{"compound": "Cu2B2O5", "space_group": "P-1", "method": "r2SCAN+U", "incompressibility [GPa]": 101}
{"compound": "TiNbC2", "space_group": "R-3m", "method": "DFT-r2SCAN", "incompressibility [GPa]": 287}
{"compound": "tetragonal TiTa2AgZnSn2Ge", "space_group": "I4, tetragonal", "method": "DFT-r2SCAN", "ρ [g cm⁻³]": 10.06, "energy above the lowest-energy combination of other phases [meV atom⁻¹]": 103, "cohesive energy E_c [eV atom⁻¹]": 4.58, "N(E_F) [per eV per atom]": 0.40}
{"compound": "monoclinic Zr2S5", "space_group": "P21/m, monoclinic", "method": "r2SCAN+rVV10", "volume [Å³ per atom]": 21.8}
{"compound": "Zn2HfO4", "space_group": "Pc", "method": "DFT-r2SCAN", "volume [Å³ per atom]": 11.5}
{"compound": "monoclinic PdSiS3", "space_group": "C2/m, monoclinic", "method": "rev-vdW-DF2", "ρ [g cm⁻³]": 3.69, "energy above the lowest-energy combination of other phases [meV atom⁻¹]": 10}
{"compound": "monoclinic Mg3Mn2N4", "space_group": "C2/c, monoclinic", "method": "DFT-r2SCAN", "ρ [g cm⁻³]": 4.16, "energy above the lowest-energy combination of other phases [meV atom⁻¹]": 159, "cohesive energy E_c [eV atom⁻¹]": 4.09}
{"compound": "trigonal MoSeS", "space_group": "P-3m1, trigonal", "experiment": "MoSeS (P3m1): optical gap = 1.68 eV (film, 1 layer, photoluminescence)", "method": "DFT-HSE06", "theoretical smallest direct band-gap energy E_g,dir [eV]": 1.99, "theoretical E_g^SOC [eV]": 1.29}